Simulation summary

Q: What does DFT-r2SCAN give for orthorhombic Hf4TiMo in Amm2 (at 4 GPa)?
A: The first-shell Mo bond distance (max.) is 2.913 angstrom and the ΔV/V_0 is -3.101 %.

Q: What does r2SCAN+rVV10 give for orthorhombic Ge2Si2C in Imm2 (at 8 GPa)?
A: The theoretical bandgap energy is 0.00 eV.

Q: What does BLYP give for RbHgTlCl6 in P312 (on the lattice of CsHgTlCl6)?
A: The electron effective mass is 0.80 m_0.

Task: estimate the DFT-PBEsol result for orthorhombic Sr4Rh3P in Pmm2.
Answer: mean atomic volume 26.1 Å^3/atom

Task: estimate the rev-vdW-DF2 result for trigonal Ti3S4SeTe in P3m1.
Answer: theoretical bandgap energy 0.00 eV

Task: estimate the GAM result for tetragonal Na3TaSe4 in I-42m.
Answer: ΔH_f -0.77 eV atom⁻¹

Q: What does DFT-HSE06 give for tetragonal Cs5CoSeO2 in P4/mmm?
A: The magnetization M is 0.22 μ_B/atom.

Q: What does PET-OMat-S (machine-learned potential) give for trigonal Al6N2P3As in P3m1 (+2% biaxial strain in the (0001) plane)?
A: The mean atomic volume is 18.1 Å^3/atom.

Task: estimate the DFT (LDA) result for orthorhombic SnPbGe2 in Pmc21.
Answer: theoretical bandgap energy 0.00 eV

Q: What does DFT-PBEsol give for cubic TiAg in Fd-3m (remark: doubtful: the cell isn't fully relaxed)?
A: The ΔH_f is 0.23 eV atom⁻¹.
Measurements on TiAg (P4/nmm) find a formation enthalpy of -3.199 kJ/mol (powder, direct synthesis calorimetry).

Q: What does DFT-HSE06 give for tetragonal Y2RuZnC in P4/mmm (-1% biaxial strain in the (100) plane)?
A: The theoretical bandgap energy is 0.00 eV.

Task: estimate the DFT-r2SCAN result for hexagonal NpN (neptunium mononitride) in P63mc (remark: doubtful).
Answer: wavenumber of the lowest-lying optical phonon at the Brillouin zone centre (negative if imaginary) 52.84 cm-1

Task: estimate the DFT-HSE06 result for YScNb3C4 in Cm (-1.2% biaxial strain in the (001) plane).
Answer: DOS near E_F (about ±0.2 eV) 0.244 states/eV per atom, energy relative to the unstrained structure 5.791 meV/atom and average in-plane stress (tensile positive) -5.849 GPa

Task: estimate the DFT-r2SCAN result for cubic Ag2HfTeO6 in Fm-3m.
Answer: mean atomic volume 12.4 Å^3/atom

Task: estimate the DFT (LDA) result for cubic CaAg in Pm-3m.
Answer: bulk modulus 50 GPa

Q: What does r2SCAN-L give for MnAl6 in Cmcm (+3.6% shear strain between [001] and [100])?
A: The DOS near E_F (about ±0.4 eV) is 0.342 states/eV per atom.

Q: What does vdW-DF-C09 give for trigonal BaIrGeO6 in P312 (-1% biaxial strain in the (0001) plane)?
A: The magnetization M is 0.17 μ_B/atom.

Q: What does PBEsol+DMFT give for Ru2B3 in P63/mmc?
A: The largest paramagnetic-state d-shell local moment at long times is 0.057 μ_B, the max. d-shell μ_inst is 1.512 μ_B and the ratio of the quasiparticle effective mass to the band mass is 1.116.

Q: What does DFT-HSE06 give for monoclinic GeScSbTe4 in Cm?
A: The theoretical bandgap energy is 0.00 eV.

Task: estimate the MACE-MPA-0 (machine-learned potential) result for orthorhombic Cr4RuIr4 in Imm2.
Answer: mean atomic volume 13.4 Å^3/atom

Q: What does DFT-r2SCAN give for hexagonal Y3NiZn2Al3 in P-62m (+2% uniaxial strain along [0001])?
A: The mean atomic volume is 19.5 Å^3/atom.

Q: What does MACE-MPA-0 (machine-learned potential) give for tetragonal GeMg4O5 in I4/mmm?
A: The ΔH_f is -2.32 eV atom⁻¹.

Q: What does DFT-r2SCAN give for orthorhombic Cu3ZnAl2 in Immm?
A: The DOS near E_F (about ±0.4 eV) is 0.167 states/eV per atom and the total energy with respect to the Imma-ordered phase is 0.879 meV/atom.

Task: estimate the DFT-r2SCAN result for hexagonal ZnS (zinc(II) sulfide) in P63mc (at 10 GPa).
Answer: electron effective mass 0.21 m_0
Measurements on ZnS (F-43m) at ambient pressure find an electron mass of 0.2 m_e (infrared cyclotron resonance in pulsed fields).

Q: What does LAK give for triclinic ordered Al0.75Ga0.25PS3Se in P1?
A: The onset of the high-absorption region (α ≥ 10/μm) is 3.889 eV, the reflectivity at 589 nm is 17.70 %, the refractive index n (λ = 589 nm) is 2.453, the extinction coefficient κ (λ = 589 nm) is 0.000, the refractive index n (λ = 193 nm) is 2.203 and the extinction coefficient κ (λ = 193 nm) is 1.363.

Task: estimate the DFT-PBEsol result for Ti2Co5NiAl4 in I4/mmm.
Answer: bulk modulus 191 GPa

Task: estimate the MACE-MPA-0 (machine-learned potential) result for MoPd5Te in P4/mmm.
Answer: Hill shear modulus 45.58 GPa, polycrystalline Young's modulus (Hill) 120.7 GPa, elastic stiffness constant C11 167.5 GPa, elastic stiffness constant C12 101.2 GPa, elastic stiffness constant C13 87.13 GPa and elastic stiffness constant C33 147.7 GPa

Q: What does MVS give for tetragonal FeIr2Zn in P4/mmm (+3% biaxial strain in the (001) plane, other dimensions held)?
A: The magnetization M is 0.03 μ_B/atom.

Q: What does r2SCAN+rVV10 give for Y3O2 in R-3m (remark: doubtful: the average over energy may be far from the value at the Fermi level itself, and can even change the other way)?
A: The DOS near E_F (about ±0.2 eV) is 0.725 states/eV per atom.

Task: estimate the HSEsol result for TaRuCoAl in Pmmm.
Answer: mean atomic volume 13.7 Å^3/atom

Q: What does PET-OMat-S (machine-learned potential) give for rhombohedral Au3NbS3Se in R3m (on the lattice of Ag3NbS3Se)?
A: The Hill shear modulus is 15.78 GPa, the polycrystalline Young's modulus (Hill) is 40.19 GPa, the elastic stiffness constant C11 is 49.51 GPa, the elastic stiffness constant C12 is 18.14 GPa, the elastic stiffness constant C13 is 21.05 GPa and the elastic stiffness constant C33 is 46.22 GPa.

Q: What does DFT-HSE06 give for Ga2TaNbO8 in Cmmm (at 6 GPa)?
A: The theoretical bandgap energy is 3.30 eV.